[PBEsol+D3] Al2AsInP2 (I-4m2), -1.5% biaxial strain in the (001) plane: atomic volume = 22 Å³/atom
[MACE-MPA-0 (machine-learned potential)] Au2S (Pn-3m), +1% biaxial strain in the (001) plane: atomic volume = 25 Å³/atom; vs measured: unstrained Au2S (Pn-3m): volume 21.09 Å³/atom (diffraction)
[PET-OMAD-S (machine-learned potential)] ordered Cd0.5Hg0.5Se (P-4m2): atomic volume = 28 Å³/atom
[GGA-PBE] O1-LiS2Ti, +1.6% biaxial strain in the (11-20) plane: atomic volume = 16 Å³/atom; vs measured: unstrained LiS2Ti (P-3m1): volume 16.03 Å³/atom (diffraction)
[GFN1-xTB (tight binding)] rock-salt TiC (Fm-3m): atomic volume = 10 Å³/atom; vs measured: volume 10.13 Å³/atom (diffraction)
[r²SCAN] ordered Ge0.25Si0.75 (P3m1), -3% biaxial strain in the (0001) plane: atomic volume = 20 Å³/atom
[DFT-LDA] Te2TlY (R-3m): atomic volume = 32 Å³/atom
[GGA-PBE] AlInN3Sc (P3m1), +3% uniaxial strain along [0001]: atomic volume = 11 Å³/atom
[PET-OMAD-S (machine-learned potential)] Ge2Ru2Y (I4/mmm): atomic volume = 17 Å³/atom; vs measured: volume 17.56 Å³/atom (diffraction)
[DFT-LDA] SnSi3 (Fmm2), +1% biaxial strain in the (001) plane: atomic volume = 25 Å³/atom
[GGA-PBE] Al2As2GaP (I-4m2): atomic volume = 23 Å³/atom
[r²SCAN] ordered W0.625Mo0.375 (R32): atomic volume = 16 Å³/atom
[RPBE+D3] cubic AsB: atomic volume = 14 Å³/atom; vs measured: volume 13.63 Å³/atom (diffraction)
[SevenNet-l3i5+D3(BJ) (machine-learned potential)] rock-salt OSr: atomic volume = 17 Å³/atom; vs measured: volume 17.01 Å³/atom (diffraction)
[PET-MAD-S 1.6 (machine-learned potential)] AsIn3N2 (P3m1): atomic volume = 19 Å³/atom
[DFT-LDA] Al6Ru (R-3): atomic volume = 15 Å³/atom